Computed values

optB88-vdW run on AlAg (C2/m) finished: density of states N(E) averaged over approximately E_F ± 0.2 eV = 0.372 states/eV per atom, mean Fermi speed = 9.550 10⁵ m/s
GFN1-xTB (tight binding) run on In3Al2P5 (I-4m2), biaxially strained by -2% in the (001) plane finished: ΔE vs. the undeformed cell = 5.023 meV/atom, mean biaxial stress (tension positive) = -1.682 GPa
GGA-PBEsol run on BeLa3PS4 (P-43m), ε_biax = +3.6% in the (111) plane, all other strains zero finished: mean NN distance = 2.491 Å, shortest S–X distance (X in the first shell) = 2.116 Å, largest S–ligand distance in the first coordination shell = 2.143 Å
rSCAN run on ScInAl2N4 (P3m1), biaxially strained by -1.5% in the (11-20) plane finished: mean atomic volume = 12 Å³ per atom
MACE-MPA-0 (machine-learned potential) run on Ba2RuSnO6 (P4/mmm) finished: elastic constant C44 = 75.92 GPa, ν (Hill average) = 0.280, v_L (polycrystal) = 5.783 km/s, aggregate shear-wave velocity V_S = 3.198 km/s, elastic Debye temperature θ_D = 438.6 K
EAM (force field) run on Fe2Pt3Co3 (P4mm), biaxially strained by +0.8% in the (001) plane finished: mean atomic volume = 12 Å³ per atom
r²SCAN run on CaCO3 (Pnma), biaxially strained by -0.8% in the (001) plane finished: cell length a = 6.549 Å, unit-cell parameter b = 8.449 Å, c lattice constant = 4.499 Å, density ρ = 2.671 g/cm^3, mean NN distance = 1.503 Å, shortest C–X distance (X in the first shell) = 1.284 Å; vs experimental value: CaCO3 (Pnma): a = 7.158, b = 8.476, c = 4.129 Å (diffraction, on the paper's own axes); unstrained CaCO3 (orthorhombic, Pnma): density 2.94 g/cm³ (single crystal)
GGA-PBE run on beta-Zn2V2O7 (C2/m), at 12 GPa finished: effective mass of electrons = 1.35 mₑ
revPBE run on HfTiN2 (P-6m2) finished: density of states N(E) averaged over approximately E_F ± 0.2 eV = 0.283 states/eV per atom
GGA-PBE run on MnCo (P4/mmm), ε_biax = -3% in the (110) plane, all other strains zero (remark: doubtful: it includes the strain energy of another functional's geometry) finished: ΔE vs. the undeformed cell = 96.48 meV/atom
Stillinger-Weber (force field) run on Zn6Te5Se (P31m) finished: bulk modulus B_0 = 60 GPa
GGA-PBE run on β-Ge3N4 (P63/m), +1% biaxial strain in the (0001) plane (remark: doubtful) finished: directionally averaged hole effective mass (harmonic mean) = 3.989 mₑ